Computed values

Ga4Sb3As7 (space group R3); r²SCAN (remark: doubtful: the gap is so narrow that the bands may be inverted); hole conductivity effective mass (directional harmonic mean) 0.309 m_e
SnI2O3S2 (space group P3121); TM; calculated energy gap 1.05 eV
Au₈InSn₂ (space group C2/m, no. 12), -2.25% (001) biaxial strain, out-of-plane dimension fixed; HISS; DOS within ~0.4 eV of E_F 0.238 states/eV per atom
Sc₂CuGeO₅ (space group P3m1, no. 156); LDA (remark: doubtful: it includes the strain energy of another functional's geometry); ΔE_f -2.48 eV per atom
Y₂PbC (space group P6₃/mmc, no. 194), at the lattice parameters of Y₂SnC; MS0; DOS within ~0.2 eV of E_F 0.339 states/eV per atom
YPdCd (space group P6̄2m, no. 189); PET-MAD-S 1.6 (machine-learned potential); atomic volume 21.6 A^3/atom
Rh₄Ru (space group R3̄m, no. 166); r²SCAN; atomic volume 13.7 A^3/atom
Pt4PdFe7 (space group P-1); GGA-PBEsol; density 13.52 g cm⁻³; average distance from each atom to its closest neighbor 2.577 Å; unit-cell parameter a 5.244 Å; b 5.835 Å; c lattice constant 5.994 Å; average Fe-site bond length (12 nearest neighbors) 2.639 Å
BaCrO₄ (space group I4₁/a, no. 88), pressurized to 5 GPa; CHGNet 0.3.0 (machine-learned potential); atomic volume 15.2 A^3/atom [lab value: BaCrO4 (Pnma) at ambient pressure: volume 15.38 Å³/atom (diffraction)]
RaMnSO₆ (space group P312, no. 149), pressurized to 6 GPa; BEEF-vdW; maximum spin magnetic moment on a single atom 2.701 Bohr magnetons
Ag₂TiWO₆ (space group R3, no. 146); HSE; calculated min. direct gap 3.661 eV
La2AgAuGa4 (space group Amm2); HSE; DOS within ~0.2 eV of E_F 0.313 states/eV per atom
HfRh₅ (space group Cmmm, no. 65); PET-OMAD-S (machine-learned potential); atomic volume 14.3 A^3/atom
Cd4ZnS5 (space group I-4m2), -2.4% biaxial strain in the (001) plane; r²SCAN; optical transition energy (median) 6.343 eV; E_strain 5.258 meV atom⁻¹; average in-plane normal stress (+ tensile, − compressive) -1.368 GPa
CSe₂ (space group P4₂/mnm, no. 136); LDA (remark: doubtful: it relaxed to a cell whose proportions differ from the given one's by over 8%); calculated min. direct gap 1.940 eV
Ta₃Mn₈Zn (space group P3m1, no. 156); r²SCAN; net magnetization 0.58 μB/atom
AuCd₂InSe₄ (space group I4̄2m, no. 121); GGA-PBEsol; ΔE_f -0.40 eV per atom
Ta₃VCo₂ (space group Fmm2, no. 42); HISS; atomic volume 14.5 A^3/atom
GaAsS4 (space group I-4); r²SCAN (remark: doubtful); hole conductivity effective mass (directional harmonic mean) 0.995 m_e
NpAu2Ge2 (space group I4/mmm); GGA-PBEsol (remark: not the ground state; doubtful); DOS within ~0.2 eV of E_F 2.009 states/eV per atom
Cd₆S₂SeTe₃ (space group Cm, no. 8); r²SCAN; atomic volume 30.6 A^3/atom
RuTaO4 (space group P2/c); r²SCAN; DOS within ~0.4 eV of E_F 0.258 states/eV per atom; spin polarization near the Fermi level -92.34 %; maximum spin magnetic moment on a single atom 0.732 Bohr magnetons
Sn₂Re₂Se₅Te₃ (space group P3m1, no. 156), pressurized to 6 GPa; r²SCAN (remark: doubtful: the average over energy may be far from the value at the Fermi level itself, and can even change the other way); DOS within ~0.4 eV of E_F 0.539 states/eV per atom
Cr₂PdTe₆ (space group P3̄1m, no. 162), pressurized to 8 GPa; PET-OMat-S (machine-learned potential); atomic volume 22.6 A^3/atom